Simulation summary

| Crystal | Symmetry | System | Method | Remark | Result | expt. |
|---|---|---|---|---|---|---|
| TaNbW<sub>2</sub>S<sub>8</sub> | - | Cl<sub>S</sub> (next to 1 Nb, 1 Ta and 1 W) in a sheet, substituted fraction x = 1/24 | DFT-PBE | doubtful | work function 5.70 eV | - |
| monoclinic Ge<sub>2</sub>SeTe | Cm | - | hybrid DFT (HSE06) | - | calculated minimum vertical band gap 1.008 eV | - |
| beta-diniobium nitride | - | neutral v<sub>N</sub> (site 2 of 2), 27 atoms per supercell | DFT-PBEsol | - | near-Fermi-level density of states (DOS, window half-width ≈ 0.4 eV) 0.502 states/eV per atom | - |
| tetragonal NiCuAl<sub>2</sub> | P4/mmm | (1 1 0) face, slab thickness = 8.3 Å | DFT (LDA) | - | near-Fermi-level density of states (DOS, window half-width ≈ 0.2 eV) 0.358 states/eV per atom | - |
| monoclinic Cd<sub>4</sub>ZnSe<sub>4</sub>Te | Cm | neutral v<sub>Cd</sub> (site 1 of 4), 30 atoms per supercell, pure elements as reference | AM05 | doubtful: it includes the strain energy of another functional's geometry | ΔE<sub>f</sub> 2.49 eV | - |
| rhombohedral CsRbH<sub>2</sub> | R-3m | (11-20) face, slab thickness = 4.4 Å | WC | doubtful: it includes the strain energy of another functional's geometry | surface energy per unit area 0.18 J m⁻² | - |
| tetragonal Ge<sub>2</sub>SiN<sub>4</sub> | I-42d | Bi<sub>Ge</sub>, substituted fraction x = 1/8 | DFT-PBE | - | net spin magnetisation per cell 0.925 μB; largest local magnetic moment (spin contribution) 0.136 μB | - |
| monoclinic HfTiV<sub>2</sub>O<sub>8</sub> | Pm | - | LDA+U | doubtful: it includes the strain energy of another functional's geometry | excess enthalpy over a mechanical mixture of Pmc21 TiVO<sub>4</sub> and Pmc21 HfVO<sub>4</sub> -1.096 meV/atom | - |
| Li2TaNbO6 | R3 | neutral Ta-on-Nb antisite, 40-atom cell, from the pure elements | SevenNet-0 (machine-learned potential) | - | ΔE<sub>f</sub> -1.19 eV | - |
| tetragonal Ba<sub>2</sub>ZrNbO<sub>6</sub> | P4/mmm | neutral v<sub>O</sub> (next to 1 Nb and 1 Zr), 30 atoms per supercell, pure elements as reference | DFT-PBE | - | ΔE<sub>f</sub> 6.24 eV | - |
| palladium | - | - | DFT-PBE | - | longitudinal wave speed c<sub>L</sub> in a polycrystal 4.404 km/s; polycrystalline transverse sound velocity 1.895 km/s; Debye characteristic temperature from elastic data 256.9 K | longitudinal speed of sound = 4.68 km/s (polycrystal), transverse speed of sound = 1900 m/s (fcc), Debye temperature = 275 K (from elastic constants, elastic constants extrapolated to 0 K) |
| rhombohedral CdZnO<sub>2</sub> | R3m | (11-20) face, slab thickness = 6.9 Å | DFT-PBE | - | surface energy per unit area 0.62 J m⁻² | - |
| Mg2Si | Fm-3m | - | DFT-PBEsol | - | enthalpy of formation -0.16 eV atom⁻¹ | formation enthalpy = -67 kJ/mol |
| trigonal selenium | - | neutral Se<sub>i</sub>, 27 atoms per supercell | DFT (LDA) | - | calculated energy of the lowest unoccupied state relative to the highest occupied state 0.066 eV | - |
| Hf3Ti2SiC6 | P31m | - | PET-OMAD-S (machine-learned potential) | - | Debye characteristic temperature from elastic data 431.8 K | - |
| hexagonal Ti<sub>4</sub>InC<sub>2</sub>Sb | P-6m2 | (11-20) face, slab thickness = 4.8 Å | DFT-PBE | - | nearest-neighbor distance averaged over all atoms 2.255 Å; film thickness (nucleus to nucleus) 4.089 Å; minimum distance between any two atoms 2.005 Å | - |
| In3AlNP3 | Amm2 | neutral In vacancy (next to 1 N), 32-atom cell | DFT-PBE | doubtful: the result may have an error that comes from the set-up or the analysis | average outward breathing displacement of the defect's nearest neighbours 0.437 Å | - |
| monoclinic TaMnGe<sub>4</sub> | C2/m | (1 0 0) face, slab thickness = 4.1 Å | DFT-PBEsol | - | nearest-neighbor distance averaged over all atoms 2.609 Å; film thickness (nucleus to nucleus) 2.623 Å; minimum distance between any two atoms 2.581 Å | - |
| 1T-hafnium diselenide | P-3m1 | atomically thin sheet, 1-layer-thick film | MACE-MPA-0 (machine-learned potential) | doubtful: it includes the strain energy of another functional's geometry | enthalpy of formation -1.35 eV atom⁻¹ | - |
| trigonal NbSSe | P-3m1 | atomically thin sheet, 4L | PBE+D3(BJ) | - | nearest-neighbor distance averaged over all atoms 2.505 Å; thickness between the outermost atoms 21.47 Å; average interlayer distance d 6.051 Å | - |
| Sn3Ge2 | P4/mbm | (100) surface, 8.0 Å film | DFT-PBEsol | - | near-Fermi-level density of states (DOS, window half-width ≈ 0.2 eV) 0.420 states/eV per atom | - |
| monoclinic Ge<sub>3</sub>Sn<sub>4</sub>Si | Cm | - | SevenNet-l3i5 (machine-learned potential) | - | excess enthalpy over a mechanical mixture of Cm Ge<sub>3</sub>Si<sub>5</sub> and Cm Ge<sub>3</sub>Sn<sub>5</sub> 26.50 meV/atom | - |
| TiTaRu4Al2 | R-3m | - | DFT (r2SCAN) | doubtful: it includes the strain energy of another functional's geometry | enthalpy of formation -0.84 eV atom⁻¹ | - |
| cadmium telluride | - | - | DFT-PBEsol | doubtful | mean clamped-ion dielectric constant 9.828; long-wavelength index of refraction (isotropic average) 3.135 | electronic permittivity = 7.1, refractive index = 2.6 (zincblende, infrared) |